First-principles data

When a free-standing 2D crystal of AuCl (both in-plane lattice constants changed by -1%) is calculated with PBE+D3, the electron affinity (EA) is 3.59 eV.
We ran DFT (LDA) on rhombohedral Bi2VCd (R-3m, #166) and found that its calculated energy gap is 0.00 eV.
We ran MACE-MPA-0 (machine-learned potential) on trigonal MoCrN2 (P-3m1, #164) (under biaxial strain of +1% in the (0001) plane) and found that its E_strain is 3.742 meV per atom and its half-trace of the in-plane stress tensor (compression negative) is 6.275 GPa.
When CoNi2Cu (P2/m) (-3.6% biaxial strain in the (010) plane, other dimensions held) is calculated with MACE-MPA-0 (machine-learned potential), the E_strain is 45.34 meV per atom and the half-trace of the in-plane stress tensor (compression negative) is -20.10 GPa.
We ran WC on a free-standing 2D crystal of GeSSe (both in-plane lattice constants changed by +4%) and found that its calculated E_g (direct) is 0.717 eV.
In the lab, unstrained TiSrO3 (cubic perovskite, Pm-3m) shows a highest zone-centre phonon of 546.1 cm⁻¹ (single crystal, 300 K, FTIR reflectivity). We ran DFT (LDA) on cubic TiSrO3 (Pm-3m, #221) (under biaxial strain of -0.8% in the (001) plane) (remark: without LO-TO splitting) and found that its highest-frequency Γ mode without LO–TO splitting is 582 cm⁻¹.
We ran DFT-PBE on rhombohedral ZnHgSSe (R3m, #160) and found that its compression modulus is 52 GPa.
When BiSBr (Pnma) is measured, the band gap is 1.95 eV (experimental value quoted from Springer Materials). When demicheleite-(Br) (BiSBr) (Pnma) is calculated with HSE06@PBE, the calculated energy gap is 2.57 eV.
When a free-standing 2D crystal of ordered HfS1.5Se0.5 is calculated with DFT-HSE06, the ionization potential (IP) is 6.67 eV.
When orthorhombic Al3B5Ge (Amm2, #38) is calculated with r²SCAN+D3(BJ) (remark: doubtful: it includes the strain energy of another functional's geometry), the formation enthalpy is 0.28 eV atom⁻¹.
We ran DFT-PBE on Li2PdAl (F-43m) and found that its lowest ω_opt(Γ) (< 0 if imaginary) is 193.2 cm⁻¹.
When tetragonal ordered Cd0.2Zn0.8Te (I-4m2, #119) is calculated with DFT-PBEsol, the cell length a is 4.344 Å, the c-axis length is 30.87 Å, the mass density is 5.769 g/cc, the mean nearest-neighbour (NN) spacing is 2.650 Å, the shortest bond length from Te to its first coordination sphere is 2.631 Å and the maximum distance from Te to its first-shell neighbors is 2.786 Å.
We ran DFT-PBE on rhombohedral Sn2Ge2SSe3 (R-3m, #166) and found that its compression modulus is 54 GPa.
We ran MS2 on Ta2Nb3C5 (Immm) and found that its DOS within ~0.2 eV of E_F is 0.333 states/eV per atom.
We ran DFT (LDA) on ZrTi3Si2Ge2 (Pmm2) (at 8 GPa) and found that its DOS within ~0.2 eV of E_F is 0.565 states/eV per atom.
When monoclinic Pt5Se4 (P21/c, #14) is calculated with AM05, the DOS within ~0.4 eV of E_F is 0.340 states/eV per atom.
When tetragonal BiMnNa (P4/nmm, #129) (under biaxial strain of +0.75% in the (110) plane) is calculated with TASK, the net spin moment is 0.00 μB/atom.
We ran DFT-PBE on cubic GaAg2Sn (Fm-3m, #225) (at 12 GPa) and found that its calculated energy gap is 0.00 eV.
We ran DFT-PBEsol on monoclinic Ni2Ti2GeSi3 (Pm, #6) (under biaxial strain of +2% in the (001) plane) and found that its calculated energy gap is 0.00 eV.
When orthorhombic NiTi3Si8 (Cmmm, #65) (lattice fixed to that of Co3NiSi8) is calculated with DFT-PBEsol, the DOS within ~0.4 eV of E_F is 0.486 states/eV per atom.
We ran AM05 on tetragonal ZnSn2CdO4 (P4mm, #99) and found that its calculated energy gap is 1.02 eV.
We ran DFT-PBEsol on trigonal CsSbP2O8 (P-3, #147) and found that its low-frequency dielectric constant is 7.2.
We ran DFT-PBEsol on tetragonal Li3Au (P4/mmm, #123) and found that its calculated energy gap is 0.00 eV.
When hcp Al (P63/mmc) (-0.8% biaxial strain in the (0001) plane) is calculated with DFT-PBE, the lattice strain perpendicular to the (0001) planes is 0.160 %.